Computed values

According to MS-B86bl, ScAgCuAl (space group F4̄3m) has an electronic density of states near the Fermi level (within about 0.4 eV) of 0.397 states/eV per atom.
According to r2SCAN meta-GGA, a substitutional hafnium impurity at the scandium site (Hf_Sc) (site 2 of 3) in LaSc₃Zn₄ (space group P4/mmm) (1 out of 12) has an electronic density of states near the Fermi level (within about 0.4 eV) of 0.833 states/eV per atom.
At the DFT (PBEsol) level, Nb5Ir4Zn (space group P4/mmm) shows an electronic density of states near the Fermi level (within about 0.4 eV) of 0.793 states/eV per atom.
According to DFT (PBEsol), Rh substituting for Si in FeSi2 (space group P4/mmm) (1 in 16) has an electronic density of states near the Fermi level (within about 0.4 eV) of 0.416 states/eV per atom.
According to DFT (PBEsol), YMoO₃ (space group Pnma) (remark: not the ground state) has an electronic density of states near the Fermi level (within about 0.4 eV) of 0.499 states/eV per atom, an electron spin polarization in an energy window around E_F of 26.26 % and a highest spin magnetic moment among all atomic sites of 0.454 μB.
At the GAM level, Ru substituting for Rh in LaRhIn2 (space group Cmcm) (1 in 8) shows an electronic density of states near the Fermi level (within about 0.4 eV) of 0.504 states/eV per atom.
At the HSE06 hybrid DFT level, the neutral carbon vacancy (V_C) (next to 2 Ta and 4 Ti) in Ti₅Ta₃C₄ (space group R3m) (supercell size: 24 atoms) shows an electronic density of states near the Fermi level (within about 0.4 eV) of 0.466 states/eV per atom.
At the HSE12s level, Sc4GaC2Bi (space group P-6m2) shows an electronic density of states near the Fermi level (within about 0.4 eV) of 0.243 states/eV per atom.
According to DFT (PBEsol), the neutral nickel vacancy (V_Ni) in HfPtNi₄ (space group F4̄3m) (supercell size: 24 atoms) has an electronic density of states near the Fermi level (within about 0.4 eV) of 1.190 states/eV per atom.
At the OFR2 level, neutral interstitial helium (Heᵢ) in AlB2-type YbB₂ (supercell size: 54 atoms) shows an electronic density of states near the Fermi level (within about 0.4 eV) of 0.340 states/eV per atom.
At the OFR2 level, Sc3Ru2Al (space group P4/mmm) shows an electronic density of states near the Fermi level (within about 0.4 eV) of 0.504 states/eV per atom.
At the HSE06 hybrid DFT level, the neutral tungsten vacancy (V_W) (next to 8 Ti and 6 W) in TiW (space group Pmmn) (supercell size: 32 atoms) shows an electronic density of states near the Fermi level (within about 0.4 eV) of 0.925 states/eV per atom.
At the r2SCAN meta-GGA level, S substituting for C (site 6 of 6) in Ge3Si5C6 (space group P1) (1 in 12) shows an electronic density of states near the Fermi level (within about 0.4 eV) of 0.133 states/eV per atom.
At the BLYP level, HfW₃N₂ (space group P4mm) shows an electronic density of states near the Fermi level (within about 0.4 eV) of 0.328 states/eV per atom.
At the TM level, a substitutional iron impurity at the tantalum site (Fe_Ta) in 2H-TaSe₂ (space group P6₃/mmc) (1 out of 8) shows an electronic density of states near the Fermi level (within about 0.4 eV) of 0.488 states/eV per atom, an electron spin polarization in an energy window around E_F of 0.82 %, a cell spin magnetic moment of 0.698 μB and a highest spin magnetic moment among all atomic sites of 0.216 μB.
According to DFT (PBEsol), RuCo₅Al₆ (space group Cmmm) has an electronic density of states near the Fermi level (within about 0.4 eV) of 0.364 states/eV per atom.
At the OFR2 level, TaCo2Al (space group Fm-3m) shows an electronic density of states near the Fermi level (within about 0.4 eV) of 0.266 states/eV per atom, an electron spin polarization in an energy window around E_F of 83.20 % and a highest spin magnetic moment among all atomic sites of 1.053 μB. Experiment gives it an ordered moment of 0.75 μB (for Co).
According to DFT (PBEsol), TiPd₄ (space group I4/m) has an electronic density of states near the Fermi level (within about 0.4 eV) of 0.887 states/eV per atom.
At the DFT (PBEsol) level, LaPd₂Ga (space group R3̄m) shows an electronic density of states near the Fermi level (within about 0.4 eV) of 0.548 states/eV per atom.
According to TM, a neutral H interstitial in Pt5AgSi (space group P4/mmm) (28-atom cell) has an electronic density of states near the Fermi level (within about 0.4 eV) of 0.678 states/eV per atom.
According to optPBE-vdW, a substitutional manganese impurity at the ruthenium site (Mn_Ru) in TaRuPd₂ (space group P4/mmm) (1 out of 8) has an electronic density of states near the Fermi level (within about 0.4 eV) of 0.609 states/eV per atom, an electron spin polarization in an energy window around E_F of -7.98 %, a cell spin magnetic moment of 3.45 μB and a highest spin magnetic moment among all atomic sites of 2.849 μB.
At the r²SCAN+rVV10 level, the neutral nickel vacancy (V_Ni) (next to 8 Ir and 4 Ni) in Ir₄Ni₅ (space group I4/mmm) (supercell size: 27 atoms) shows an electronic density of states near the Fermi level (within about 0.4 eV) of 1.333 states/eV per atom.
According to DFT (PBEsol), a substitutional palladium impurity at the tin site (Pd_Sn) in δ-AuSn (space group P6₃/mmc) (6.25% Pd doping) has an electronic density of states near the Fermi level (within about 0.4 eV) of 0.368 states/eV per atom.
At the GFN1-xTB (tight binding) level, NbMo2ReS8 (space group Pmm2) (remark: doubtful: it relaxed to a cell whose proportions differ from the given one's by over 8%) shows an electronic density of states near the Fermi level (within about 0.4 eV) of 0.533 states/eV per atom.